Computed values

PET-OMAD-S (machine-learned potential) run on RbVCl6 (R-3) finished: heat of formation = -1.29 eV/atom
TM run on NaCsO (P4/nmm) (remark: doubtful: it relaxed to a cell whose proportions differ from the given one's by over 8%) finished: heat of formation = -1.18 eV/atom
HSE run on SrAuAs (P63/mmc) (remark: doubtful: it includes the strain energy of another functional's geometry) finished: heat of formation = -1.01 eV/atom
r2SCAN+SOC run on Au2Ag2Al (I4/mmm) finished: heat of formation = -0.20 eV/atom
PBEsol+D3 run on Au2Ag2Sr (I4/mmm) (remark: doubtful: it includes the strain energy of another functional's geometry) finished: heat of formation = -0.35 eV/atom
r2SCAN+rVV10 run on Hf3STe5 (P3m1) finished: heat of formation = -1.11 eV/atom
rev-vdW-DF2 run on SnMg2Te3 (P-3m1) finished: heat of formation = -0.58 eV/atom
WC run on AlNaPH (P63mc) finished: heat of formation = -0.47 eV/atom
GGA-PBEsol run on AlAu2AsS4 (P1) finished: heat of formation = -0.28 eV/atom
GGA-PBEsol run on SrCaNBr (R-3m) finished: heat of formation = -1.47 eV/atom
LDA run on ZnAu4In3 (P4/mmm) (remark: doubtful: it includes the strain energy of another functional's geometry) finished: heat of formation = -0.12 eV/atom
GGA-PBEsol run on Cu2SiS3 (Imm2) finished: heat of formation = -0.49 eV/atom
r²SCAN run on ZnCaGe2 (R-3m) finished: heat of formation = -0.21 eV/atom
WC run on YCuTe2 (P-3m1) finished: heat of formation = -0.83 eV/atom
RPA@r2SCAN run on RuCaAs (P-6m2) finished: heat of formation = -0.44 eV/atom
optPBE-vdW run on GaTi2 (P-62m) finished: heat of formation = -0.26 eV/atom; vs expt.: GaTi2 (P63/mmc): formation enthalpy = -117 kJ/mol (powder, 298 K, direct synthesis calorimetry)
r²SCAN run on Mo2YLaB2N2 (P4mm) finished: heat of formation = -0.96 eV/atom
GGA-PBEsol run on Ga2AgGe5 (Fmmm) finished: heat of formation = 0.19 eV/atom
PET-OMat-S (machine-learned potential) run on In2LuKBr6 (R3) finished: heat of formation = -1.52 eV/atom
r²SCAN run on Ni2PdCo (R3m) finished: heat of formation = 0.06 eV/atom
HSE run on RhTa (P4/mmm) (remark: doubtful: it includes the strain energy of another functional's geometry) finished: heat of formation = -0.62 eV/atom
MACE-MPA-0 (machine-learned potential) run on SnNi2Zr2 (Cmmm) finished: heat of formation = -0.55 eV/atom
PET-OMat-S (machine-learned potential) run on AgCuZnSiTe4 (I-4) finished: heat of formation = -0.17 eV/atom
r²SCAN run on Nb3TaCN3 (P4mm) finished: heat of formation = -1.01 eV/atom